{"compound": "D022 niobium trialuminide", "method": "PBE+D3", "E_f [eV atom⁻¹]": -0.4}
{"compound": "InMnNi₂", "space_group": "No. 225", "method": "r²SCAN+rVV10", "spin moment at the Ni site [Bohr magnetons]": 0.52, "spin moment at the Mn site [Bohr magnetons]": 3.82, "measured": "ordered moment = 0.34 μB (for Ni, 15 K, XMCD), ordered moment = 3.7 μB (for Mn, 15 K, XMCD)"}
{"compound": "Heusler SnHfRu₂", "space_group": "No. 225", "method": "rev-vdW-DF2", "V/N [A^3/atom]": 16}
{"compound": "antifluorite Mg2Ge", "space_group": "Fm-3m", "method": "HSE06", "orientation-averaged shear modulus G [GPa]": 47.6, "isotropic Young's modulus [GPa]": 111, "aggregate Poisson's ratio": 0.161, "second-order elastic constant C11 [GPa]": 120, "second-order elastic constant C12 [GPa]": 21.8, "second-order elastic constant C13 [GPa]": 21.8, "measured": "shear modulus = 46.9 GPa (single crystal, isotropic average of measured single-crystal elastic constants), C11 = 117.9 GPa, C12 = 23 GPa (sound velocities)"}
{"compound": "A15 V₃Ge", "space_group": "No. 223", "method": "BEEF-vdW", "second-order elastic constant C33 [GPa]": 254, "second-order elastic constant C44 [GPa]": 49.3, "second-order elastic constant C66 [GPa]": 49.3, "measured": "C44 = 69.78 GPa (single crystal, 300 K, ultrasonic pulse technique)"}
{"compound": "SrGa2S4", "space_group": "Fddd", "method": "HSE06+D3", "calculated minimum vertical gap between the valence and conduction bands [eV]": 3.98}
{"compound": "Sb₅O₇I", "space_group": "No. 14", "method": "r²SCANh", "calculated bandgap [eV]": 3.7, "measured": "optical gap = 3.3 eV (2MC, single crystal, 298 K, optical absorption edge)"}
{"compound": "Li2WO4", "space_group": "R-3", "method": "LDA", "E_f [eV atom⁻¹]": -2.5, "measured": "formation enthalpy = -1604 kJ/mol, or -2.375 eV/atom (trigonal)"}
{"compound": "Pd₃Gd", "space_group": "No. 221", "method": "PBE+D3", "lattice parameter along the a axis [Å]": 4.086, "measured": "a = 4.08 Å (diffraction)"}
{"compound": "Ba5Ta4O15", "space_group": "P-3m1", "method": "HSE06+D3", "V/N [A^3/atom]": 14, "measured": "volume = 14.29 Å³/atom (298 K, diffraction)"}
{"compound": "Nb₄Sr₅O₁₅", "space_group": "No. 165", "method": "HSE06+D3", "static dielectric constant": 49, "measured": "static permittivity = 40 (polycrystal, 93% dense, microwave resonator)"}
{"compound": "ErVO4", "space_group": "I41/amd", "method": "r²SCANh", "V/N [A^3/atom]": 13, "measured": "volume = 13.17 Å³/atom (diffraction)"}
{"compound": "olivine-type beryllium aluminate", "method": "PET-MAD (a learned potential that was trained on r²SCAN), at its own relaxed structure and not DFT's", "E_f [eV atom⁻¹]": -3.2, "measured": "formation enthalpy = -2300.8 kJ/mol (chrysoberyl, 298.15 K)"}
{"compound": "rock salt calcium oxide", "method": "revPBE+D3", "remark": "of the electrons alone, at long wavelengths", "refraction index": 1.94, "birefringence magnitude": 0.000, "measured": "refractive index = 1.837 (single crystal, at 589 nm, 298 K)"}
{"compound": "zinc-blende AlAs", "space_group": "F-43m", "method": "HSEsol", "maximum phonon frequency at Γ with the non-analytical term correction [1/cm]": 406, "long-wavelength LO phonon frequency ω_LO [1/cm]": 406, "measured": "zone-centre LO phonon = 404 cm⁻¹ (300 K)"}
{"compound": "Cu₃Bi₆S₁₀I", "space_group": "No. 62", "method": "r²SCAN0", "V/N [A^3/atom]": 24, "measured": "volume = 23.98 Å³/atom (296 K, diffraction)"}